First-principles data

Within PBEsol, Sr5Bi3 (space group P63/mcm) (+0.75% uniaxial strain along [11-20]) is found to have a volume of 37.4 Å³ per atom.

intermetallic AlAg (space group No. 221) was studied in PBE (remark: doubtful), where its energy relative to the P4/mmm structure equals 53.06 meV/atom.

wurtzite InP was studied in BLYP, where its lowest optical phonon at the zone centre (negative if imaginary) equals 54.14 cm⁻¹.

zinc blende InAs (space group No. 216) (applied [001]–[110] shear of +2.25%) was studied in PBEsol, where its energy relative to the unstrained cell equals 1.457 meV/atom and its shear stress equals 0.768 GPa.

As measured, unstrained Fe3PO7 (rhombohedral, non-centrosymmetric, R3m) has an ordered moment of 4.3 μB (powder, for Fe). grattarolaite (Fe₃PO₇) (-1.5% isotropic strain within the (0001) plane) was studied in PBE (remark: not the ground state), where its largest spin moment on one atom equals 3.957 μB.

TiVO₄ (titanium vanadium oxide) (space group No. 14) (ε = -2.4% along [100], all other strain components zero) was studied in PBE, where its net magnetic moment equals 0.17 μB per atom.

An isolated sheet of ordered GaTe₀.₅Se₀.₅ was studied in HSE06@PBE (remark: doubtful), where its ionization potential equals 5.95 eV.

intermetallic TaMoCo₆ (space group No. 123) was studied in PBEsol, where its lattice constant a equals 5.054 Å, its lattice constant c equals 3.567 Å, its density equals 11.49 g/cm³ and its mean distance to the nearest neighbour equals 2.496 Å.